Simulation summary

AcOH [F4̄3m, #216]; PBEsol+SOC; calculated widest gap near the Fermi level: 3.088 eV; calculated gap between filled and empty levels: 3.088 eV
C15 ScIr2 [Fd-3m], Mg substituting for Sc, 1 in 8; TPSS; density of states within about 0.4 eV of the Fermi level: 0.783 states/eV per atom
Sn₆CGe₅ [P1, #1], P dopant on a Ge site (PGe) (site 5 of 5), 1 out of 10; rMS-RPBEl (remark: doubtful: it includes the strain energy of another functional's geometry); substitution energy: 0.13 eV
VPtSe4, Nb substituting for V in a sheet, 1 in 6; DFT-PBEsol; substitution energy: -0.27 eV
W4Ni9 [R-3m]; DFT-r2SCAN; density of states within about 0.4 eV of the Fermi level: 1.101 states/eV per atom
Zn₆SSe₂Te₃ [Cm, #8], As dopant on a Se site (AsSe) (site 2 of 2), 1 out of 4; DFT-HSE06; calculated widest gap near the Fermi level: 1.390 eV; calculated gap between filled and empty levels: 0.000 eV
diiron boride [I4/mcm, #140]; DFT-r2SCAN; density of states within about 0.4 eV of the Fermi level: 0.462 states/eV per atom; spin polarisation near the Fermi level: -44.66 %; largest spin moment on one atom: 2.500 μB; vs measured: ordered moment = 1.9 μB (tetragonal CuAl2-type, for Fe)
rock-salt InSe [Fm-3m]; HISS; volume: 24.9 Å³/atom
Ta₂Hf₃S₃Se₇ [P3m1, #156], As dopant on a S site (AsS) (site 2 of 3), 1 out of 9; HSE06+D3(BJ); density of states within about 0.4 eV of the Fermi level: 0.267 states/eV per atom
Pb₂AcNaS₄ (100) [I4/mmm, #139], t_film = 8.9 Å; DFT-HSE06; calculated smallest direct gap: 1.766 eV
PdPt₄Ru [P4/mmm, #123]; DFT-PBEsol; density of states within about 0.4 eV of the Fermi level: 1.302 states/eV per atom
CoRu₃Ca₂B₄ [P4̄m2, #115], Cu dopant on a Ru site (CuRu) (site 3 of 3), 1 out of 12; DFT-HSE06; density of states within about 0.4 eV of the Fermi level: 0.307 states/eV per atom